r²SCAN-L gives trigonal Al₃As₂Sb (P3m1, trigonal) a formation energy of -0.5 eV per atom.
GGA-PBEsol gives TaRhCoZn (I-4m2) a formation energy of -0.4 eV per atom.
vdW-DF3-opt2 gives Pb4CGe3 (P-4m2) (-3% biaxial strain in the (001) plane) a density of states N(E) averaged over approximately E_F ± 0.2 eV of 0.228 states/eV per atom, a strain energy E_s of 9.094 meV atom⁻¹ and a direction-averaged in-plane stress σ_ip (positive for tension) of -1.828 GPa.
GGA-PBEsol predicts that tetragonal iron disilicide (-2.4% biaxial strain in the (001) plane) has a volume per atom of 12 Å3/atom. In the lab, unstrained FeSi2 (P4/mmm) shows a volume of 12.47 Å³/atom (diffraction).
DD-r²SCANH predicts that SrCa2TeO6 (R-3) has a calculated minimum direct energy gap of 7.274 eV.
r²SCAN gives Ba2PtSe (P4/mmm) a formation energy of -1.6 eV per atom.
DFT-LDA gives monoclinic Ag₂GeS₃ (Cc, monoclinic) (remark: doubtful: it includes the strain energy of another functional's geometry) a formation energy of -0.2 eV per atom. Experimentally, Ag2GeS3 (Cmc21) has a formation enthalpy of -0.342 eV/atom (298 K, EMF).
HSE predicts that orthorhombic FeReB₂ (Amm2, orthorhombic) has a net magnetization of 0.8 Bohr magnetons per atom.
GGA-PBEsol predicts that orthorhombic SnGe₈Pb₃ (Pmm2, orthorhombic) (at 1.5 GPa) has a volume per atom of 27 Å3/atom.
GGA-PBEsol predicts that rhombohedral Bi₂CaSrO₆ (R3, rhombohedral) has a calculated electronic band gap of 1.9 eV.
SevenNet-0 (machine-learned potential) predicts that rhombohedral Be₂Hg₃Se₅ (R3m, rhombohedral) has a wavenumber of the lowest-lying optical phonon at the Brillouin zone centre (negative if imaginary) of 14.09 cm-1.
r²SCAN+SOC gives trigonal Al₆N₂P₃As (P3m1, trigonal) a calculated electronic band gap of 0.0 eV.
MACE-MPA-0 (machine-learned potential) gives In4Pd4BiSb3 (P-43m) an isotropic shear modulus μ (Hill approximation) of 17.29 GPa, a Young's modulus (Voigt–Reuss–Hill average) of 47.70 GPa, an elastic constant C11 of 98.44 GPa, an elastic constant C12 of 50.05 GPa, an elastic constant C44 of 13.77 GPa and a Poisson's ratio (Voigt–Reuss–Hill average) of 0.380.
MACE-MPA-0 (machine-learned potential) gives PdCuPO (P4/nmm) an elastic constant C44 of 21.92 GPa, a Poisson's ratio (Voigt–Reuss–Hill average) of 0.352, a longitudinal wave speed c_L in a polycrystal of 4.892 km/s, a S-wave velocity of the polycrystalline material of 2.340 km/s and a Debye temperature derived from elastic moduli of 314.0 K.
GGA-PBEsol predicts that Mo2C (R-3m) has a calculated electronic band gap of 0.0 eV. Experimentally, Mo2C (phase not stated) has a band gap of 0 eV (a metal, no gap).
MACE-MPA-0 (machine-learned potential) gives tetragonal ordered SrS₀.₂Se₀.₈ (I4/mmm, tetragonal) (remark: without LO-TO splitting) a highest phonon wavenumber at q = 0 (without LO–TO splitting) of 212 cm-1.
MACE-MPA-0 (machine-learned potential) predicts that tetragonal ordered Cd₀.₄Zn₀.₆Te (I-4m2, tetragonal) (+1.2% shear strain between [100] and [001]) has a wavenumber of the lowest-lying optical phonon at the Brillouin zone centre (negative if imaginary) of 30.30 cm-1.
HISS predicts that tetragonal Sn₂Zn₄Cd₅Mg (I4/mmm, tetragonal) has a volume per atom of 21 Å3/atom.
r²SCAN predicts that monoclinic Bi₂Ag₂S₃Se (C2, monoclinic) (on the lattice of Ag2Tl2S3Se) has a wavenumber of the lowest-lying optical phonon at the Brillouin zone centre (negative if imaginary) of -35.57 cm-1.
GFN1-xTB (tight binding) gives InAl4As2P3 (R3m) a volume per atom of 22 Å3/atom.
r²SCAN gives tetragonal ZrSc₃As₂ (P-4m2, tetragonal) a density of states N(E) averaged over approximately E_F ± 0.2 eV of 0.720 states/eV per atom, a free-carrier plasma energy averaged over all directions of 2.999 eV, a Drude ħω_p (ab-plane component) of 3.433 eV, an intraband plasma frequency ω_p (E ∥ c) of 1.846 eV, an orientationally averaged ρλ figure of merit of 18.50 10⁻¹⁶ Ω m² and an in-plane ρλ product of 14.34 10⁻¹⁶ Ω m².
GGA-PBEsol predicts that MgHgZn2Se4 (I-42m) (remark: doubtful) has a mean electronic dielectric constant ε_∞ of 7.654, a directionally averaged lattice thermal conductivity κ_L at room temperature of 2.823 W/m·K, a phonon thermal conductivity κ_ph in the plane normal to c at room temperature of 2.983 W/m·K, a κ_L,c(300 K) of 2.503 W/m·K, an isotropic average of the lattice thermal conductivity tensor at room temperature in the absence of isotopic disorder of 2.865 W/m·K and a directionally averaged long-wavelength refractive index of 2.767.
HSEsol predicts that monoclinic SbTe₅ (P2/m, monoclinic) (+3% biaxial strain in the (001) plane, other dimensions held) (remark: doubtful: the k-mesh, or the interpolation on it, may be too coarse) has a density of states N(E) averaged over approximately E_F ± 0.2 eV of 0.356 states/eV per atom.
PET-OMat-S (machine-learned potential) gives orthorhombic Al₂NiRu₂Ti (Cmmm, orthorhombic) (on the lattice of TiRu2RhAl2) a wavenumber of the lowest-lying optical phonon at the Brillouin zone centre (negative if imaginary) of 144.4 cm-1.